Q: What does HSE06 give for NiSn₂ [Fm3̄m]?
A: The cell volume per atom is 20 Å³ per atom.

Task: estimate the PBEsol result for V4Ni [C2/m].
Answer: cell volume per atom 12 Å³ per atom

Task: estimate the mBEEF result for BaMgO₂ [P3₁21].
Answer: cell volume per atom 17 Å³ per atom

Q: What does PBEsol give for Ga₂Mn₆Si₃Sn [Cmmm]?
A: The cell volume per atom is 12 Å³ per atom.

Q: What does MACE-MPA-0 (machine-learned potential) give for NbS₁₂Y₆ [R3̄]?
A: The cell volume per atom is 24 Å³ per atom.

Task: estimate the PET-OMAD-S (machine-learned potential) result for Cl₆GaLuRb₂ [R3̄].
Answer: cell volume per atom 30 Å³ per atom

Q: What does r²SCAN+rVV10 give for FNS [P4̄2₁c] (at 4 GPa)?
A: The cell volume per atom is 12 Å³ per atom.

Task: estimate the MACE-MPA-0 (machine-learned potential) result for Bi₃InO [Pm3̄m].
Answer: cell volume per atom 26 Å³ per atom

Q: What does PBEsol give for NbPt₄ [I4/m]?
A: The cell volume per atom is 15 Å³ per atom.

Q: What does PET-MAD-S 1.6 (machine-learned potential) give for ZrTiSi2 [Amm2]?
A: The cell volume per atom is 16 Å³ per atom.

Task: estimate the r2SCAN result for WC-type HfS (-1.2% biaxial strain parallel to (112̄0)).
Answer: cell volume per atom 17 Å³ per atom

Task: estimate the SOGGA result for Ge₅Si [P4̄m2].
Answer: cell volume per atom 22 Å³ per atom

Q: What does rVV10 give for KSnFI2 [P21/m]?
A: The cell volume per atom is 32 Å³ per atom.

Task: estimate the r2SCAN result for LaCr2Si2C [P4/mmm] (+0.5% uniaxial strain along [001]).
Answer: cell volume per atom 15 Å³ per atom

Task: estimate the HSEsol+SOC result for AlMo₅ [P2/m].
Answer: cell volume per atom 15 Å³ per atom

Q: What does PBEsol give for SSe₃SnZn₂ [Cm]?
A: The cell volume per atom is 24 Å³ per atom.

Q: What does PET-OMat-S (machine-learned potential) give for AuCu₂Ni [R3m]?
A: The cell volume per atom is 13 Å³ per atom.

Task: estimate the PBEsol result for CN₃Ta₃W [Pm].
Answer: cell volume per atom 11 Å³ per atom

Q: What does HSE12s give for AsKLiRb [F4̄3m]?
A: The cell volume per atom is 32 Å³ per atom.

Q: What does PBEsol give for ordered In₀.₅Al₀.₅S [Pnma]?
A: The cell volume per atom is 23 Å³ per atom.

Q: What does HSE06 give for BaCa₆KLa₃Sr [I4mm]?
A: The cell volume per atom is 47 Å³ per atom.

In experiments on FTl (P4/nmm), the volume is 21.91 Å³/atom (diffraction).
Task: estimate the LDA result for FTl [P4/nmm].
Answer: cell volume per atom 19 Å³ per atom

Q: What does PBEsol give for Ca4AuZn [P4/mmm]?
A: The cell volume per atom is 29 Å³ per atom.

Q: What does SevenNet-0 (machine-learned potential) give for In₃Sc₂Se₆Y [C2/m]?
A: The cell volume per atom is 27 Å³ per atom.

Task: estimate the PBEsol result for NiAs-type MgSe [P63/mmc] (+0.75% biaxial strain in the (0001) plane).
Answer: cell volume per atom 21 Å³ per atom

Task: estimate the HSE06 result for I₄In₂Sn [C2/m] (at 1.5 GPa).
Answer: cell volume per atom 37 Å³ per atom

Q: What does optB88-vdW give for Al₂Te₅ [Cmc2₁]?
A: The cell volume per atom is 34 Å³ per atom.

Experiment gives S2Ta (Fmm2) a volume of 35.06 Å³/atom (diffraction).
Q: What does r²SCAN+rVV10 give for S₂Ta [R3̄m]?
A: The cell volume per atom is 20 Å³ per atom.

Task: estimate the HSE06 result for ordered PdTe₁.₇₅Se₀.₂₅ [P3m1].
Answer: cell volume per atom 24 Å³ per atom

Q: What does HISS give for Cd2Zn3SSe4 [R3m] (-4.5% biaxial strain in the (11-20) plane)?
A: The cell volume per atom is 23 Å³ per atom.

Task: estimate the r2SCAN result for MgLuZn [P-62m].
Answer: cell volume per atom 21 Å³ per atom

Task: estimate the MACE-MPA-0 (machine-learned potential) result for CuPtW [I4mm].
Answer: cell volume per atom 14 Å³ per atom